Calculated properties

formula  symmetry  case  method  average volume per atom [Å^3/atom]  experimental value
1T-platinum disulfide  P-3m1, no. 164  -  SevenNet-0+D3(BJ) (machine-learned potential)  17.4  volume 18.26 Å³/atom (diffraction)
In<sub>2</sub>Al<sub>4</sub>P<sub>3</sub>As<sub>3</sub>  P3m1, no. 156  (0001) plane strained biaxially by +2%  PBEsol  23.9  -
Sr<sub>2</sub>Ag<sub>3</sub>In  Cm, no. 8  -  r2SCAN+SOC  26.6  -
zinc-blende gallium nitride  F-43m, no. 216  -  PBEsol  11.4  GaN (P63mc): volume 11.52 Å³/atom (diffraction)
Sr<sub>2</sub>Bi<sub>2</sub>O<sub>7</sub>  Imma, no. 74  (010) plane strained biaxially by -0.5%  PBEsol  15.0  -
Ta<sub>9</sub>Sn<sub>2</sub>Pb  C2/m, no. 12  -  PBEsol  18.3  -
SrGa<sub>4</sub>  I4/mmm, no. 139  -  PBEsol  20.6  volume 21.19 Å³/atom (diffraction)
CsCl-type cesium hydride  -  -  PBEsol  25.8  CsH (Fm-3m): volume 32.40 Å³/atom (diffraction)
HgZn<sub>4</sub>SeTe<sub>4</sub>  R3m, no. 160  -  Stillinger-Weber (force field)  28.1  -
InB<sub>3</sub>N<sub>3</sub>As  R3m, no. 160  -  HSE06  10.0  -
Ni<sub>5</sub>AuSn<sub>6</sub>  R-3, no. 148  under an applied pressure of 8 GPa  r2SCAN+rVV10+SOC  16.7  -
BaAu2Si2  I4/mmm  -  optPBE-vdW  22.0  -